Calculated properties

1. In6Se5S (space group P3m1), Cl substituting for S, 1 in 4: HSE06+D3(BJ) (remark: doubtful) computed widest gap near the Fermi level 0.898 eV
2. In3Ga5P2As6 (space group P1), Be substituting for Ga (site 1 of 5), 1 in 10: r2SCAN computed widest gap near the Fermi level 0.667 eV, computed gap between filled and empty levels 0.000 eV
3. B₄P₂AsSb (space group Pmm2, #25): CAM-B3LYP computed widest gap near the Fermi level 4.133 eV, computed gap between filled and empty levels 4.133 eV
4. β-V2O5 (space group P21/m), Ag substituting for V (4-fold site), 1 in 8: rVV10 (remark: doubtful: the cell isn't fully relaxed) computed widest gap near the Fermi level 0.764 eV, computed gap between filled and empty levels 0.764 eV [expt.: undoped V2O5 (orthorhombic Pmmn): optical gap 2.08 eV (powder, 300 K, UV-vis diffuse reflectance)]